Crystal & Symmetry & Case & Theory & Remark & Result & observed \\
\hline
GaAlN2 & P3m1, no. 156 & neutral gallium monovacancy (V_Ga), 36-atom supercell, elemental reference states & DFT-PBEsol & doubtful & formation energy E_f 7.8 eV & - \\
(100)-oriented tetragonal strontium titanate surface & - & 11.1 Å thick & DFT-PBEsol & - & theoretical Eg (direct) 2.478 eV & bulk SrTiO3 (I4/mcm): band gap = 3.2 eV (single crystal, 4.2 K, spectroscopic ellipsometry) \\
RuCoSi & P-62m, no. 189 & nickel dopant on a ruthenium site (Ni_Ru), 16.7% Ni doping & revPBE & - & density of states within about 0.4 eV of the Fermi energy 1.038 states/eV per atom; degree of spin polarisation around EF -23.99 %; net spin magnetisation per cell 7.283 μ_B; maximum site-projected spin moment 1.119 μ_B & - \\
Ta2NbN3 & R32 & - & DFT (r2SCAN) & - & volume per atom 11 A^3/atom & - \\
In3P2As & C222 & neutral P vacancy (site 1 of 3), 24-atom cell, from the pure elements & DFT-PBE & - & formation energy E_f 2.2 eV & - \\
PdNiTe4 & C2/m, no. 12 & - & SevenNet-l3i5 (machine-learned potential) & - & K0 47 GPa & - \\
chalcopyrite copper gallium telluride & - & - & PBEsol+D3(BJ) & - & theoretical Eg (direct) 0.292 eV & band gap = 1.24 eV (300 K, p-type) \\
(11-20)-oriented Ga4AlP5 surface & R3m, no. 160 & 5.8 Å thick & HSE03 & - & E_vac − E_CBM 5.0 eV & - \\
Mg5Pb & R32 & neutral Mg vacancy (next to 9 Mg and 3 Pb), 24-atom cell & DFT-PBEsol & - & average nearest-neighbor outward relaxation at the defect site -0.026 Å; largest displacement of a host atom 0.057 Å & - \\
CdHgSTe & R3m & Se substituting for Te, 1 in 7 & DFT-PBEsol & - & substitutional energy -0.4 eV & - \\
(010)-oriented Ge2SiN4 surface & P21/m, no. 11 & 7.6 Å thick & DFT-PBEsol & - & γ_surf 2.4 J/m² & - \\
rock-salt PbSe & Fm-3m & neutral H interstitial, 32-atom cell & DFT-PBE & - & largest displacement of a host atom 0.272 Å & - \\
TaNb3O10 & Pm & - & r2SCAN+D3(BJ) & doubtful: it includes the strain energy of another functional's geometry & mixing energy relative to Ta2O5 and Nb2O5 in the Pmmn structure 1.215 meV/atom & - \\
Na2Bi2S3O & Imm2 & - & DFT-PBE & - & volume per atom 22 A^3/atom & - \\
(100)-oriented LaPd2Sb2 surface & P4/nmm, no. 129 & 4.7 Å thick & r2SCAN+rVV10 & doubtful: it includes the strain energy of another functional's geometry & γ_surf 0.9 J/m² & - \\
BiInSe3 & R3m, no. 160 & 2D sheet, 2 monolayers & PBE0@PBE & doubtful & E_vac − E_CBM 4.1 eV & - \\
CaCdF4 & R-3m & (11-20) surface, 3.8 Å film & DFT-PBEsol & - & ⟨dNN⟩ 2.217 Å; z_max − z_min of the slab's atomic positions 2.187 Å; minimum distance between any two atoms 2.200 Å & - \\
(11-20)-oriented Ag2BrI surface & R3m, no. 160 & 6.7 Å thick & HSE06@PBE & - & theoretical Eg (direct) 2.988 eV & - \\
TiNbGe4 & Amm2, no. 38 & neutral niobium monovacancy (V_Nb), 30-atom supercell, elemental reference states & rev-vdW-DF2 & doubtful: it includes the strain energy of another functional's geometry & formation energy E_f 0.4 eV & - \\
GaAlP2 & P3m1 & (11-20) surface, 9.7 Å film & DFT (r2SCAN) & - & IP 5.9 eV & - \\
(11-20)-oriented CdHgSe2 surface & P3m1, no. 156 & 4.3 Å thick & revPBE & doubtful: it includes the strain energy of another functional's geometry & γ_surf 0.1 J/m² & - \\
SnPbGe6S3Se5 & - & 2D sheet & DFT (r2SCAN) & doubtful: it relaxed to a cell whose proportions differ from the given one's by over 8% & IP 5.0 eV & - \\
zinc blende aluminum phosphide & F-43m, no. 216 & - & AM05 & - & volume per atom 21 A^3/atom & - \\
Ge5C & I-4m2, no. 119 & neutral germanium monovacancy (V_Ge) (site 1 of 3), in the germanium-rich limit, using a cell of 30 atoms & DFT-PBEsol & - & formation energy E_f 0.3 eV & - \\
monoclinic sodium carbonate & - & boron dopant on a carbon site (B_C), 25% B doping & PW91 & - & net spin magnetisation per cell 0.926 μ_B; maximum site-projected spin moment 0.173 μ_B & - \\
Hf3ZrSe5S3 & - & sheet & DFT-PBEsol & - & harmonic mean of the directional hole effective masses 0.182 m_e & - \\
Nb3Sn & Pm-3m & (111) surface, 7.2 Å film & DFT-PBEsol & - & theoretical band gap 0.0 eV & bulk Nb3Sn (A15, Pm-3n): band gap = 0 eV (a metal, no gap) \\
Al2PAs & R3m, no. 160 & - & HSE06+D3(BJ) & - & theoretical largest gap near EF 2.063 eV; theoretical E_LUMO − E_HOMO 2.063 eV & - \\
(10-10)-oriented TiPdGe surface & P-62m, no. 189 & 18.9 Å thick & DFT (r2SCAN) & - & density of states within about 0.2 eV of the Fermi energy 0.439 states/eV per atom & - \\
NiAs-type titanium arsenide & P63/mmc, no. 194 & - & PET-OMat-S (machine-learned potential) & - & volume per atom 18 A^3/atom & - \\
HgGaAlTe4 & C2, no. 5 & - & DFT-PBEsol & - & me* 0.12 m_e & - \\
Na4SeSO8 & F222, no. 22 & - & DFT-PBEsol & - & low-frequency dielectric constant 6 & - \\